Computed values

r2SCAN+rVV10 predicts that In₄NAs₃ in P3m1, No. 156 (+3% [0001] uniaxial strain) has a calculated band gap of 0.00 eV.
DFT (PBEsol) gives YLuTi₂O₆ in P-3m1, No. 164 a calculated band gap of 0.00 eV.
DFT-LDA gives Ni5Ag4 in I4/mmm a calculated band gap of 0.00 eV.
HSE06 hybrid DFT gives ordered Mg₀.₂₅Cd₀.₇₅O in Pmmm, No. 47 (+3% (001) biaxial strain) a calculated band gap of 1.18 eV.
mTASK gives cadmium sulfide (CdS) in R3m, No. 160 (P = 4.5 GPa) a calculated band gap of 3.12 eV. Measurements on CdS (wurtzite, zincblende) at ambient pressure find a band gap of 2.42 eV (300 K, direct).
HSE06+D3(BJ) gives Ga2TeSe in P-3m1 a calculated band gap of 1.32 eV. When GaTe0.5Se0.5 (alloy, monoclinic, C2/m) is measured, the band gap is 1.8 eV (nanostructure, photoluminescence).
HSE06 hybrid DFT predicts that PtNi₃S₆ in R3, No. 146 has a calculated band gap of 0.00 eV.
DFT-LDA predicts that antimony telluride (Sb₂Te₃) in R-3m, No. 166 (-1.5% (10-10) biaxial strain) has a calculated band gap of 0.00 eV. In experiments on unstrained Sb2Te3 (tetradymite, R-3m), the band gap is 0.3 eV (298 K).
DFT-LDA gives AgGe₂Te₃ in C2/c, No. 15 (+2% (010) biaxial strain, out-of-plane dimension fixed) a calculated band gap of 0.00 eV.
r2SCAN+SOC predicts that Hf₂NbGe₂ in P4/mbm, No. 127 (in the Ti₂NbGe₂ lattice) has a calculated band gap of 0.00 eV.
HSE06 hybrid DFT gives Lu₂C in R-3m, No. 166 a calculated band gap of 0.00 eV.
HSE12 predicts that HOF in P2₁2₁2₁, No. 19 has a calculated band gap of 7.22 eV.